Simulation summary

At the revPBE level, rock salt BiSc (Fm-3m, no. 225) shows a calculated bandgap energy of 0.00 eV.
According to revPBE+D3(BJ), a (100)-oriented CuAgS surface (Cmcm, no. 63) (7.8 Å thick) has a calculated bandgap energy of 1.52 eV. As measured, bulk CuAgS (room-temperature orthorhombic (beta), Cmc21) has a band gap of 1.25 eV (powder, 300 K, diffuse reflectance).